B2CaF8 in P-3m1, trigonal (+0.8% (0001) biaxial strain) was studied in HSE06, where its calculated minimum vertical band gap equals 10.19 eV. Within WC, MgLa2ZrO6 (magnesium lanthanum zirconium oxide) in R-3, rhombohedral is found to have a CBM effective mass of 1.89 m₀. Within r²SCAN, O8P2SrTi in C2/c, monoclinic is found to have an average volume per atom of 13.0 Å^3/atom. Experiment gives it a volume of 12.90 Å³/atom (293 K, diffraction). Within WC, TaPt3 in Pm-3m is found to have a heat of formation of -0.54 eV/atom. Within r²SCAN, BInLi2S4 in I-4, tetragonal (remark: doubtful) is found to have an orientationally averaged effective hole mass (harmonic average) of 0.749 m₀. Within PBEsol, TaNbC2 in P-6m2 (remark: doubtful) is found to have a ⟨v_F⟩ of 4.401 10⁵ m/s. Within DSH, ZnTe (zinc telluride) in R3m, rhombohedral is found to have a calculated band gap of 2.58 eV. In experiments on ZnTe (F-43m), the band gap is 2.3 eV (300 K). Within PBEsol, the Ni-Pt compound Ni7Pt2 in P-31m, trigonal is found to have a heat of formation of 0.00 eV/atom. TaB12 (tantalum boride) in Fm-3m, cubic was studied in PBEsol, where its heat of formation equals -0.01 eV/atom. Within rSCAN, AsGa3InSb3 in P3m1, trigonal (in the InGa3PSb3 lattice) is found to have a reflectance (589 nm) of 39.18 %, an index of refraction at 589 nm of 4.244, a k at 589 nm of 0.643, an index of refraction at 193 nm of 0.994 and a k at 193 nm of 2.391. Bi4S3Te3 in Cm, monoclinic was studied in r²SCAN+D3(BJ), where its CBM effective mass equals 0.29 m₀. C2N5Nb7 in Immm, orthorhombic was studied in r²SCAN, where its average volume per atom equals 10.9 Å^3/atom. Within PBEsol, CaCdZnSe3 (calcium cadmium zinc selenide) in Imm2, orthorhombic is found to have a heat of formation of -0.94 eV/atom. Within PBEsol, Mg2GeS4 in P-3m1 is found to have a static relative permittivity of 10.8. Within PBEsol, the Mn-Co compound Mn15Co in Cmmm, orthorhombic (in the V15Co lattice) (remark: doubtful) is found to have an average nearest-neighbor distance of 2.501 Å and a mean Mn-site bond distance (CN = 8) of 2.543 Å. Fr2PtF6 (francium platinum fluoride) in Fm-3m, cubic (in the Fr2NiF6 lattice) was studied in mBJ, where its calculated band gap equals 4.20 eV. Within HISS, ε-Co in P4_132, cubic (-2.4% (001) biaxial strain) (remark: doubtful: the cells may be in different spin or electronic states, so their differences needn't come from the stated change) is found to have a density of states within about 0.4 eV of the Fermi energy of 0.241 states/eV per atom, an electron spin polarization in an energy window around E_F of -30.35 % and a highest spin moment of any atom of 2.193 μ_B. In the lab, unstrained Co (P63/mmc) shows an ordered moment of 1.72 μB (for Co, 0 K, neutron diffraction). Within PET-OMat-S (machine-learned potential), In3Al2P5 in C2/m (+1.2% biaxial strain in the (001) plane) is found to have an E_strained − E_unstrained of 2.513 meV/atom and an avg. in-plane stress (+ = tension) of 1.745 GPa. TiVRh in P2/c (-1.5% biaxial strain in the (001) plane) was studied in r²SCAN, where its average volume per atom equals 14.2 Å^3/atom. Within r²SCAN+D3(BJ), C6H6S6 in P2_1/c, monoclinic (+2.4% [010] uniaxial strain) is found to have an orientationally averaged effective hole mass (harmonic average) of 3.829 m₀. YSc2GaN4 (yttrium scandium gallium nitride) in Pmmm, orthorhombic was studied in PET-OMat-S (machine-learned potential), where its heat of formation equals -1.37 eV/atom. full-Heusler Co2GaZr in Fm-3m, cubic (under biaxial strain of +2% in the (001) plane, other dimensions fixed) was studied in r²SCAN, where its density of states within about 0.2 eV of the Fermi energy equals 0.417 states/eV per atom, its ⟨v_F⟩ equals 3.704 10⁵ m/s, its electron spin polarization in an energy window around E_F equals 53.15 %, its highest spin moment of any atom equals 0.867 μ_B, its E_strained − E_unstrained equals 11.09 meV/atom and its avg. in-plane stress (+ = tension) equals 6.722 GPa. Within rVV10, CH3F2NOS in P-1, triclinic (under 0.5 GPa pressure) is found to have a CBM effective mass of 1.27 m₀. Within PBEsol, the Li-Mn-Bi compound LiMnBi in P4/nmm, tetragonal (remark: not the ground state) is found to have a density of states within about 0.2 eV of the Fermi energy of 0.707 states/eV per atom, an electron spin polarization in an energy window around E_F of -42.08 %, an arithmetic mean of the Voigt and Reuss shear moduli of 9.95 GPa, a polycrystalline Young's modulus (Hill) of 27.02 GPa, a C11 of 50.75 GPa and a C12 of 16.40 GPa. Within MS-PBEl, the Hf-Ir-In compound HfIrIn5 in P4/mmm, tetragonal is found to have a density of states within about 0.2 eV of the Fermi energy of 0.434 states/eV per atom. Within r²SCAN, HgK2Se4Si in I-42m, tetragonal (remark: doubtful) is found to have a CBM effective mass of 0.64 m₀. Within r²SCAN, TaCoNi2 in Amm2 (+3% biaxial strain in the (001) plane, other dimensions held) is found to have an average nearest-neighbor distance of 2.506 Å, a shortest Ni nearest-neighbour distance of 2.487 Å and a largest Ni–ligand distance in the first coordination shell of 2.815 Å. Na2SbScTe4 in P2/m, monoclinic was studied in HSE06, where its calculated minimum vertical band gap equals 1.583 eV and its orientationally averaged effective hole mass (harmonic average) equals 0.268 m₀. the W-Ru-Ni compound W2Ru5Ni in Amm2, orthorhombic (+1% (001) biaxial strain) was studied in PBEsol, where its average volume per atom equals 13.7 Å^3/atom. CsNa2Sb (cesium sodium antimonide) in R3m, rhombohedral was studied in SevenNet-0 (machine-learned potential), where its arithmetic mean of the Voigt and Reuss shear moduli equals 6.34 GPa, its polycrystalline Young's modulus (Hill) equals 15.95 GPa, its C11 equals 25.09 GPa, its C12 equals 8.89 GPa, its C13 equals 4.82 GPa and its C33 equals 15.55 GPa. Zr2TiTe6 (zirconium titanium telluride) in C2/m, monoclinic was studied in TM, where its density of states within about 0.2 eV of the Fermi energy equals 0.343 states/eV per atom. the Y-Co-In compound YCoIn5 in P4/mmm, tetragonal (+0.8% [001] uniaxial strain) was studied in r²SCAN, where its average strain perpendicular to the loading direction equals -0.212 %.